{"compound": "orthorhombic SnIrFeMn", "space_group": "Pmmm, No. 47", "method": "MACE-MPA-0 (machine-learned potential)", "remark": "without LO-TO splitting", "highest optical phonon frequency at Γ [1/cm]": 224}
{"compound": "orthorhombic PdAu2SrGe", "space_group": "Imm2, No. 44", "method": "r2SCAN+SOC", "average volume per atom [Å³/atom]": 21}
{"compound": "monoclinic hafnia", "space_group": "P21/c, No. 14", "system": "pressure: 6 GPa", "method": "DD-RSH-CAM", "theoretical band gap [eV]": 6.9, "observed": "HfO2 (monoclinic, P21/c) at ambient pressure: band gap 5.7 eV"}
{"compound": "trigonal Sc6O", "space_group": "P-31m, No. 162", "method": "SevenNet-l3i5 (machine-learned potential)", "bulk modulus B [GPa]": 137}
{"compound": "tetragonal Hg2BC2", "space_group": "I4/mmm, No. 139", "method": "DFT-HSE06", "near-Fermi-level density of states (DOS, window half-width ≈ 0.2 eV) [states/eV per atom]": 0.166, "elastic stiffness c11 [GPa]": 176.2, "elastic stiffness c12 [GPa]": 108.8, "elastic stiffness c13 [GPa]": 54.29, "elastic stiffness c33 [GPa]": 145.9, "elastic stiffness c44 [GPa]": 30.48}
{"compound": "tetragonal GaAlRu2", "space_group": "P4/mmm, No. 123", "method": "r2SCAN+rVV10", "near-Fermi-level density of states (DOS, window half-width ≈ 0.2 eV) [states/eV per atom]": 0.789, "average v_F [10⁵ m/s]": 4.911}
{"compound": "In5Ga", "space_group": "C2/m", "method": "DFT-PBEsol", "near-Fermi-level density of states (DOS, window half-width ≈ 0.2 eV) [states/eV per atom]": 0.405, "polarization-averaged intraband plasma energy [eV]": 9.704, "orientation-averaged ρλ product [10⁻¹⁶ Ω m²]": 7.827}
{"compound": "NiSi2", "space_group": "Fm-3m", "system": "-1.5% biaxial strain in the (110) plane", "method": "CHGNet 0.3.0 (machine-learned potential)", "average volume per atom [Å³/atom]": 13, "observed": "unstrained NiSi2 (Fm-3m): volume 13.17 Å³/atom (diffraction)"}